Computed values

crystal & symmetry & system & functional & result & experiment \\
\hline
ordered Mg$_{0.25}$Zn$_{0.75}$S & No. 215 & - & HISS+SOC & theoretical smallest direct gap 4.097 eV & Mg0.25Zn0.75S (alloy, P63mc): band gap = 3.95 eV (film, 300 K, optical transmission) \\
MnS & Cmc21 & on the lattice of MnSe & optB88-vdW+U+SOC & net magnetic moment 0.00 μB/atom & - \\